Simulation summary

With r2SCAN+rVV10, we obtain for ordered Ba1.5Sr1.5SbN (space group P6_3/mmc, hexagonal) a calculated SOC-corrected minimum direct gap of 0.91 eV. Calculations on ordered La3IrSe0.5S1.5 (space group C2/m, monoclinic) with r2SCAN+rVV10 yield a mean net atomic charge of La from Bader analysis of 1.59 e, a mean net atomic charge of Ir from Bader analysis of -1.91 e, a mean net atomic charge of Se from Bader analysis of -1.38 e and a mean net atomic charge of S from Bader analysis of -1.44 e. With HSE06, we obtain for Ba3Sn2MoO9 (space group C2/m, monoclinic) a max. abs. magnetic moment per Mo atom (within atomic spheres) of 1.09 Bohr magnetons. With r2SCAN+rVV10, we obtain for C4H12N2O8SeU (space group C2/m) a formation energy from the elements of -0.76 eV atom⁻¹. With r2SCAN+rVV10, we obtain for Ba2Pd3InSb4 (space group P-4m2, tetragonal) a zz component of the Ba electric-field-gradient tensor in its principal axis system of -3.44 ×10²¹ V/m², an electric field gradient asymmetry η at the barium nucleus of 0.82, a Ba NQCC (absolute value) of 19.7 MHz, a maximum barium nuclear quadrupole resonance (NQR) frequency of 10.9 MHz, a zz component of the In electric-field-gradient tensor in its principal axis system of -5.16 ×10²¹ V/m² and an electric field gradient asymmetry η at the indium nucleus of 0.00. With r2SCAN, we obtain for Ba3MgNp2O9 (space group P-3m1, trigonal) a me* of 5.20 m0. Calculations on EuGe2-type CaSi2 (space group P-3m1) with r2SCAN yield a D(EF) of 0.16 per eV per atom. Calculations on Sr3Ir2O7 (space group P2/c, monoclinic) with HSE06 yield a max. abs. magnetic moment per Ir atom (within atomic spheres) of 0.45 Bohr magnetons and a max. abs. magnetic moment per O atom (within atomic spheres) of 0.10 Bohr magnetons. In the lab, Sr3Ir2O7 (Ccce) shows an ordered moment of 0.36 μB (for Ir). Calculations on ordered MgGa3.75Al0.25 (space group P4/mmm, tetragonal) with r2SCAN yield a bandwidth of hyperbolic dispersion of 0.00 eV and a ⟨ε2^inter⟩ (800–2500 nm) of 102. With r2SCAN, we obtain for Nb4AlB (space group P4/mcc, tetragonal) a nearest-neighbour bond length d(Nb–B) of 2.44 Å and a first-neighbor distance r(Al–Al) of 2.54 Å. Calculations on LiLa4CuO8 (space group Cmmm, orthorhombic) with r2SCAN + spin-orbit coupling yield a spin-orbit-induced spin splitting in the valence band of 0.00 meV, a valence-band spin-splitting strength αv of 0.00 eV Å, a conduction-band spin splitting of 0.00 meV and a conduction band spin splitting parameter αc of 0.00 eV Å. Calculations on TiCo3Al2 (space group Cmmm, orthorhombic) with r2SCAN yield a largest sphere-integrated spin magnetic moment of 0.94 Bohr magnetons. With r2SCAN, we obtain for Eu2PdAuIn4 (space group Amm2, orthorhombic) a plasma energy of 3.61 eV, a root-mean-square Fermi velocity of 4.52 ×10⁵ m/s, a product of electrical resistivity ρ and carrier mean free path λ of 19.4 ×10⁻¹⁶ Ω m², a smallest principal plasma frequency of 3.39 eV, a maximum Drude plasma frequency of 3.90 eV and a ρ × λ (best axis) of 16.5 ×10⁻¹⁶ Ω m². Calculations on K3ZnNi2F9 (space group P4/mmm) with r2SCAN+U yield a mean net atomic charge of K from Bader analysis of 0.90 e, a mean net atomic charge of Zn from Bader analysis of 1.52 e, a mean net atomic charge of Ni from Bader analysis of 1.49 e and a mean net atomic charge of F from Bader analysis of -0.80 e. With r2SCAN+rVV10, we obtain for Rb2Zn2Te3 (space group C2/m, monoclinic) an avg. Bader vol. (Rb) of 30.1 Å3, an avg. Bader vol. (Zn) of 17.4 Å3 and an avg. Bader vol. (Te) of 48.7 Å3. With r2SCAN, we obtain for ordered Ta0.8Nb0.2 (space group I4/m, tetragonal) a B0 of 198 GPa.